Computed values

TASK run on SnSi3O8 (space group Cmmm) finished: theoretical Eg^dir = 5.480 eV
vdW-DF3-opt2 run on intermetallic BaSr2Mg (space group Fm-3m) finished: E_f = 0.0 eV/atom
DFT (PBEsol) run on La2Ag2SiGa (space group P3m1) finished: bulk resistivity × MFP, basal plane = 18.91 10⁻¹⁶ Ω m², product of resistivity and electron mean free path along the c direction = 21.32 10⁻¹⁶ Ω m², ν_VRH = 0.330, longitudinal acoustic velocity (polycrystalline average) = 3.980 km s⁻¹, polycrystalline shear wave velocity = 2.006 km s⁻¹, Debye temperature from elastic constants = 234.9 K
AM05+SOC run on intermetallic TaW3 (space group Immm) (remark: doubtful: it includes the strain energy of another functional's geometry) finished: E_f = -0.1 eV/atom
DFT (PBEsol) run on RuSi2Al6 (space group P-62m) finished: lowest ω_opt(Γ) (< 0 if imaginary) = 135.3 cm⁻¹
PBEsol+SOC run on barium indium oxide (Ba3InO) (space group Pm-3m) finished: average DOS within approximately ±0.2 eV of the Fermi level = 0.903 states/eV per atom
r2SCAN+D3(BJ) run on Sn2Ti3S5Se5 (space group P3m1) (remark: without LO-TO splitting) finished: highest phonon wavenumber at q = 0 (without LO–TO splitting) = 357 cm⁻¹
vdW-DF-cx run on intermetallic MgAuZn2 (space group P4/mmm) finished: atomic volume = 16 Å3/atom
PET-OMAD-S (machine-learned potential) run on rubidium sodium phosphide (Rb2NaP) (space group P6_3/mmc), +1.5% isotropic strain within the (0001) plane finished: lowest ω_opt(Γ) (< 0 if imaginary) = 54.27 cm⁻¹
HSE06+BSE run on K2CsNbO4 (space group I-4) finished: binding energy of the first direct exciton = 1.137 eV, lowest bright exciton energy = 4.143 eV, n at 589 nm including e–h interaction = 1.729
r2SCAN+D3(BJ) run on indium gallium antimonide (In2Ga3Sb5) (space group I-4m2) finished: theoretical Eg^dir = 0.227 eV; vs observed: Ga0.6In0.4Sb (alloy, F-43m): band gap = 0.4 eV (polycrystal, 300 K, electrical and optical)
MACE-MPA-0 (machine-learned potential) run on Bi2Ba5OSe (space group P4/mmm) finished: Hill shear modulus = 17.32 GPa, polycrystalline Young's modulus (Hill) = 43.51 GPa, elastic modulus C11 = 56.45 GPa, elastic modulus C12 = 17.73 GPa, elastic modulus C13 = 16.02 GPa, elastic modulus C33 = 55.18 GPa
SevenNet-l3i5 (machine-learned potential) run on Bi4S3O4 (space group Amm2) finished: E_f = -0.9 eV/atom
DFT (r2SCAN) run on CrB-type YGe finished: length of lattice vector a = 4.280 Å, cell parameter along the b axis = 10.73 Å, c = 3.958 Å, volumetric mass density = 5.900 g/cc, nearest-neighbor distance averaged over all atoms = 2.829 Å; vs observed: a = 4.262, b = 10.694, c = 3.941 Å (powder, diffraction, on the paper's own axes)
DFT (r2SCAN) run on intermetallic BaPd (space group P6_3/mmc) finished: lowest ω_opt(Γ) (< 0 if imaginary) = 53.89 cm⁻¹
B3PW91 run on Bi2As2STe5 (space group R3m) finished: theoretical bandgap energy = 1.1 eV
DFT (PBEsol) run on rhodium copper tin silicide (Rh6Cu3Sn2Si) (space group Immm) finished: E_f = -0.4 eV/atom
r2SCAN+D3(BJ) run on indium aluminum selenide (In3AlSe6) (space group Cm) finished: E_f = -0.7 eV/atom
DFT (PBEsol) run on tantalum gallium carbide (Ta2GaC) (space group R3m) (remark: without LO-TO splitting) finished: highest phonon wavenumber at q = 0 (without LO–TO splitting) = 678 cm⁻¹
SCAN run on Mg4Mn4Sn2SiGe (space group Imm2) finished: theoretical bandgap energy = 0.0 eV
DFT (LDA) run on rock-salt InP (space group Fm-3m), +0.5% biaxial strain in the (110) plane finished: atomic volume = 20 Å3/atom; vs observed: unstrained InP (F-43m): volume = 25.27 Å³/atom (diffraction)
rVV10 run on NbOI2 (space group C2/m) (remark: doubtful) finished: electron effective mass m* = 0.52 m₀
PET-OMAD-S+D3(BJ) (machine-learned potential) run on In3P2As (space group C222) finished: polycrystalline shear wave velocity = 2.365 km s⁻¹, Debye temperature from elastic constants = 267.3 K
DFT (r2SCAN) run on yttrium indium gallium phosphide (Y6In2GaP3) (space group C2/m), -0.5% isotropic strain within the (010) plane finished: length of lattice vector a = 6.759 Å, cell parameter along the b axis = 11.80 Å, c = 8.001 Å, volumetric mass density = 5.020 g/cc, nearest-neighbor distance averaged over all atoms = 2.863 Å, smallest first-neighbour distance of yttrium = 2.756 Å